rhombohedral In5Sb4As (R3m, No. 160), under uniaxial strain of +3% in the [0001] direction by PBEsol => mean transverse strain -0.668 %
monoclinic Cu6Sn5, under biaxial strain of +1% in the (001) plane by PBEsol => volume 18 Å³/atom [experiment: unstrained Cu6Sn5 (C2/c): volume 17.78 Å³/atom (diffraction)]
HfAlC2 (R-3m) by r2SCAN (remark: doubtful) => formation energy -0.3 eV/atom
trigonal RhAl (P3m1, No. 156) by PET-OMat-S (machine-learned potential) => volume 14 Å³/atom